Simulation summary

Li$_{4}$Au$_{2}$SnPb in R3m
functional: r2SCAN
calculated bandgap energy: 0.0 eV

MgSn2O3 in Cmc21, on the lattice of MgZn2O3
functional: AM05
calculated bandgap energy: 0.0 eV

Cs$_{3}$ZnCl$_{5}$ in I4/mcm
functional: PBEsol
remark: doubtful
reciprocal of the direction-averaged inverse hole effective mass: 2.132 m₀

VSn$_{2}$S$_{5}$Se in P3m1, uniaxially strained by -2.4% along [1-100]
functional: rev-vdW-DF2
mean ε$_{trans}$: 0.696 %

Hf$_{2}$WSiC$_{4}$ in P3m1, P = 2 GPa
functional: PBEsol
volume: 13 Å³ per atom

SrCaTi2O6 in Cmcm, +1% biaxial strain in the (001) plane
functional: PBE
remark: doubtful
reciprocal of the direction-averaged inverse hole effective mass: 1.745 m₀

fluorite IrO2 in Fm-3m
functional: r2SCAN+D3(BJ)
volume: 10 Å³ per atom
measured: IrO2 (P42/mnm): volume = 10.68 Å³/atom (diffraction)

Ba$_{2}$Ag$_{2}$CS in P-6m2
functional: HSE06
calculated bandgap energy: 0.0 eV

Pb$_{4}$C$_{3}$Ge in P-4m2, (001) biaxial strain, ε = -3%
functional: revPBE+D3(BJ)
volume: 21 Å³ per atom

GaB$_{3}$P$_{4}$ in P-43m
functional: GFN1-xTB (tight binding)
Vickers hardness (empirical model): 11.82 GPa
isotropic aggregate V$_{P}$: 8.429 km s⁻¹
aggregate shear-wave velocity V$_{S}$: 4.939 km s⁻¹
Debye temperature (elastic): 666.7 K

RhCoAl$_{2}$ in P4/mmm, uniaxially strained by +1.5% along [100]
functional: MACE-MPA-0 (machine-learned potential)
lowest zone-centre optic mode frequency (negative when imaginary): 158.0 1/cm

ordered Ba$_{0.5}$Sr$_{0.5}$Hf$_{0.5}$Zr$_{0.5}$O$_{3}$ in P4$_{2}$/mmc
functional: HSE06
calculated direct gap E$_{g}$,dir: 4.967 eV

Zr$_{2}$SnO$_{3}$ in P-6m2
functional: PBEsol
volume: 14 Å³ per atom

c-boron nitride, P = 6 GPa
functional: revPBE
calculated bandgap energy: 4.5 eV
measured: BN (zincblende, F-43m) at ambient pressure: band gap = 6.4 eV (300 K)

BiI$_{3}$ (bismuth iodide), nanosheet
functional: HSE06
ionization potential: 7.2 eV

cubic silver(I) oxide
functional: PET-OMat-S (machine-learned potential)
remark: without LO-TO splitting
ω$_{max}$(Γ): 515 1/cm
measured: highest zone-centre phonon = 540 cm⁻¹ (powder, 300 K, far-infrared absorption)